Simulation summary

Ta2Nb4As3Bi3 (Cm) / r²SCAN / volume: 20 Å³ per atom
W₂Nb (Fd3̄m, cubic) / r²SCAN / density of states within about 0.2 eV of the Fermi level: 1.001 states/eV per atom / shear modulus (Hill average): 83.73 GPa / Young's modulus (Hill average): 226.6 GPa / elastic constant C11: 340.9 GPa / elastic constant C12: 216.2 GPa / elastic constant C44: 102.0 GPa
Pd₃PtMg₂ (Cmmm, orthorhombic), +2.25% (001) biaxial strain / HSE12s / calculated band gap: 0.0 eV
Sc4CGa2 (I4/mmm), on the lattice of Y4CGa2 / PBEsol / calculated band gap: 0.0 eV
Ta3NbO10 (Cm), at 4 GPa / r²SCAN (remark: doubtful) / hole mass (harmonic mean over directions): 2.082 m_e
Ga4AlP3Sb2 (Imm2) / LDA / calculated smallest direct gap: 0.458 eV
PtNiLa₂O₆ (C2/m, monoclinic), parallel spins / WC / net moment: 0.2 μB per atom
Cu2ZnGeSTe3 (Aem2) / PBEsol / energy of formation: -0.2 eV per atom
ordered Mg₃PdAl₀.₅Ga₀.₅ (Pmm2, orthorhombic), +1% [010] uniaxial strain / r²SCAN / density of states within about 0.2 eV of the Fermi level: 0.341 states/eV per atom / uniaxial stress, positive in tension: 0.818 GPa
Co2Pd2Ni3 (Cm) / PBEsol / bulk modulus: 219 GPa
Pd₃ScB (Pm3̄m, cubic) / PET-OMat-S (machine-learned potential) / elastic constant C11: 238.9 GPa / elastic constant C12: 102.6 GPa / elastic constant C44: -7.78 GPa
MgCdSnPbS4 (I-4) / CAM-B3LYP / calculated smallest direct gap: 4.181 eV
ZnO2 (Pa-3), +3% uniaxial strain along [110], other dimensions held / HSE06 / onset of strong absorption (10 per μm): 4.678 eV / reflectance at 589 nm: 8.973 % / refractive index at 589 nm: 1.855 / extinction coefficient at 589 nm: 0.000 / refractive index at 193 nm: 2.018 / extinction coefficient at 193 nm: 0.276
Ba2Ag4InSi3 (P-4m2) / HSE06 / density of states within about 0.2 eV of the Fermi level: 0.414 states/eV per atom
AlSc₃O₆ (R3, rhombohedral) / r²SCAN / median energy of the optical transitions: 8.717 eV
MoVS₂Te₂ (R3m, rhombohedral) / LDA / net moment: 0.1 μB per atom
AlTi₃ (Pm3̄n, cubic) / PBEsol / volume: 16 Å³ per atom [lab value: AlTi3 (P63/mmc): volume 16.72 Å³/atom (300 K, diffraction)]
Rh₆FeTa (P4/mmm, tetragonal) / r²SCAN / calculated band gap: 0.0 eV
Ti₂WHfSi₄ (Pmm2, orthorhombic), at a pressure of 9 GPa / r²SCAN / density of states within about 0.2 eV of the Fermi level: 0.397 states/eV per atom
SnPb₅S₆ (C2/m, monoclinic) / LC-ωPBE / calculated smallest direct gap: 4.535 eV
BiY2FeO6 (R3) / r²SCAN (remark: not the ground state; doubtful: two programs disagree under PBEsol) / mean electron mass: 3.52 electron masses
C₆H₃F₃ (C2/c, monoclinic), at a pressure of 6 GPa / rVV10 / calculated smallest direct gap: 4.104 eV
Al₄Pt₂Mg₃ (C2/m, monoclinic) / r²SCAN / volume: 17 Å³ per atom
IrSn8 (P-62m) / PBEsol (remark: without LO-TO splitting) / top optical phonon: 154 cm⁻¹